DFT results

At the PET-OMat-S (machine-learned potential) level, monoclinic InSi3C3N (Pm) shows a minimum optical phonon frequency ω_min at the Γ point (imaginary modes negative) of 142.8 cm⁻¹. According to EAM (force field), hexagonal close-packed ruthenium metal (uniaxially strained by +1.5% along [11-20]) has an E_strained − E_unstrained of 3.575 meV atom⁻¹ and a uniaxial stress σ (positive in tension) of 3.696 GPa. According to DFT (PBEsol), Ta2TiC3 (P4/nmm) has a calculated electronic band gap of 0.00 eV. At the HSE06 hybrid DFT level, MgO2 (Pa-3) (-3% biaxial strain in the (001) plane, other dimensions held) shows a calculated smallest direct gap of 6.500 eV. As measured, MgO2 (Pa-3) has an optical gap of 4.41 eV (nanostructure, UV-Vis absorption). At the vdW-DF-cx level, trigonal Rh2In3 (P-3m1) (at p = 16 GPa) shows a density of electronic states g(E) within roughly 0.2 eV on either side of the Fermi level of 0.578 states/eV per atom. According to SCAN+rVV10, tetragonal Y2CoZnC (P4/mmm) has an atomic volume of 17.7 Å^3/atom. At the HSE06 hybrid DFT level, monoclinic MgCdZn2S4 (Cm) shows an electron effective mass of 0.21 m_0. According to SevenNet-l3i5 (machine-learned potential), MgCeSn (I4/mmm) has an enthalpy of formation of -0.43 eV per atom. At the r2SCAN meta-GGA level, monoclinic Cu2CdSnSTe3 (Cm) shows an atomic volume of 27.8 Å^3/atom. At the DFT (PBEsol) level, tetragonal Ag2NiCu (P4/mmm) shows an atomic volume of 13.7 Å^3/atom. At the WC level, Au4PdSn3 (Pmm2) shows a density of electronic states g(E) within roughly 0.2 eV on either side of the Fermi level of 0.422 states/eV per atom. According to HISS, monoclinic SrCa4O5 (C2/m) (-1.6% (001) biaxial strain) has a calculated electronic band gap of 5.97 eV. According to r2SCAN meta-GGA, La2Fe2Al2C (C2/m) (-0.8% biaxial strain in the (001) plane) has a longest Al bond length in the first coordination shell of 2.397 Å and a lattice strain Δd/d0 of the (001) planes of 0.444 %. At the r2SCAN meta-GGA level, orthorhombic ScPdAg (Cmcm) ([010], [100] shear strain component = +1.5%) shows a minimum optical phonon frequency ω_min at the Γ point (imaginary modes negative) of 59.24 cm⁻¹. At the DFT-LDA level, rhombohedral magnesium sulphide (R3m) shows a calculated electronic band gap of 3.35 eV. At the r2SCAN meta-GGA level, Nb3Ir (Pm-3n) shows a cell parameter a of 5.150 Å, a D_calc of 11.45 g/cc, an average distance from each atom to its closest neighbor of 2.651 Å, a shortest Nb nearest-neighbour distance of 2.575 Å and a longest Nb bond length in the first coordination shell of 3.154 Å. Experimentally, it has a = 5.139 Å (A15) and a density of 11.52 g/cm³.